First-principles data

melilite-type dicalcium magnesium disilicate
functional: r2SCAN0
remark: of the electrons alone, at long wavelengths
refractive index: 1.61
birefringence: 0.00681
measured: refractive index = 1.63 (akermanite, at 589 nm, single value for birefringent crystal), size of the birefringence = 0.008 (åkermanite, at 589 nm, approximate value)

chalcopyrite ZnSnP2 in I-42d
functional: HSEsol
bulk modulus: 78 GPa
measured: bulk modulus = 69.4 GPa (chalcopyrite, 298 K)

antifluorite potassium oxide
functional: PBE0
volume: 21.7 Å³ per atom
measured: volume = 22.22 Å³/atom (diffraction)

CoCO3 in R-3c
functional: optB86b-vdW
bulk modulus: 130 GPa
measured: bulk modulus = 125 GPa (calcite structure, powder, 300 K, high-pressure energy-dispersive XRD)

wulfenite (lead molybdate) in I41/a
functional: DFT-PBE
lattice constant a: 5.511 Å
lattice constant c: 12.315 Å
measured: a = 5.435, c = 12.11 Å (wulfenite)

spinel cadmium chromium selenide in Fd-3m
functional: vdW-DF-cx
bulk modulus: 73 GPa
measured: bulk modulus = 81 GPa (powder, 300 K, synchrotron XRD in helium)

NaCl (sodium chloride), at the r2SCAN geometry
functional: QSGW
calculated least direct gap: 9.78 eV
measured: band gap = 8.75 eV

rock-salt silver bromide in Fm-3m
functional: DFT-PBE
formation energy: -0.32 eV per atom
measured: formation enthalpy = -100.37 kJ/mol (298 K)

portlandite (calcium hydroxide)
functional: HSE06+D3
isotropic shear modulus: 24.9 GPa
isotropic Young's modulus: 62.3 GPa
isotropic Poisson's ratio: 0.253
elastic constant C11: 113 GPa
elastic constant C12: 36.1 GPa
elastic constant C13: 14.4 GPa
measured: shear modulus = 20.9 GPa (single crystal, Brillouin scattering), Young's modulus = 51.4 GPa (single crystal, Brillouin scattering), Poisson's ratio = 0.305, C11 = 99.28 GPa (portlandite), C12 = 32.1 GPa (single crystal, Brillouin scattering), C13 = 8.4 GPa (portlandite, single crystal, Brillouin spectroscopy)

baddeleyite-type hafnium oxide
functional: HSE06+D3
calculated least direct gap: 5.83 eV
measured: smallest direct gap = 5.61 eV (monoclinic, powder, 300 K, diffuse reflectance)

Ag3PO4 (silver phosphate) in P-43n
functional: vdW-DF-cx
volume: 13.5 Å³ per atom
measured: volume = 13.68 Å³/atom (diffraction)

orthorhombic calcium zirconate in Pnma
functional: RPBE
isotropic shear modulus: 83.7 GPa
isotropic Young's modulus: 209 GPa
isotropic Poisson's ratio: 0.250
elastic constant C11: 266 GPa
elastic constant C12: 77.2 GPa
elastic constant C13: 96.0 GPa
measured: Young's modulus = 180 GPa (ceramic)

CsCl-type HoRh
functional: BEEF-vdW, with its ensemble's spread
formation energy: -0.94 eV per atom
measured: formation enthalpy = -174 kJ/mol (298 K, high temperature calorimetry)

Bi2Cl8Hg3S2 in C2/m, structure from r2SCAN with the rVV10 vdW correction
functional: r2SCAN0
calculated band gap: 4.99 eV
measured: band gap = 3.26 eV (optical measurement)

NaCl-type barium oxide
functional: r2SCANh
calculated least direct gap: 3.11 eV
measured: smallest direct gap = 3.98 eV (NaCl type, single crystal, 2 K, direct gap at X point)

C40 NbSi2 in P6222
functional: r2SCAN-L
lattice constant a: 4.806 Å
lattice constant c: 6.578 Å
measured: a = 4.79, c = 6.58 Å (C40)

In(OH)3 (indium hydroxide) in R-3
functional: revPBE+D3
formation energy: -1.23 eV per atom
measured: In(OH)3 (Im-3): formation enthalpy = -895 kJ/mol (298 K)

Au2Ti in I4/mmm
functional: revPBE+D3
lattice constant a: 3.388 Å
lattice constant c: 8.474 Å
measured: a = 3.419 Å

defect chalcopyrite ZnGa2S4 in I-4, on the r2SCAN structure
functional: G0W0@r2SCAN
calculated least direct gap: 3.99 eV

BSb in F-43m
functional: AM05
lattice constant a: 5.220 Å

L12 trinickel silicide
functional: B3LYP
elastic constant C33: 292 GPa
elastic constant C44: 108 GPa
elastic constant C66: 108 GPa

ZnSeO3 (zinc selenite) in Pbca
functional: r2SCANh
formation energy: -1.20 eV per atom
measured: ZnSeO3 (phase not stated): formation enthalpy = -155.9 kcal/mol (298 K)

B4Be4Na2O11 in P1
functional: B3LYP
calculated least direct gap: 7.07 eV

brownmillerite dicalcium ferrite
functional: HSE06+D3
remark: in its own antiferromagnetic order
net magnetic moment: 0.00 μB per atom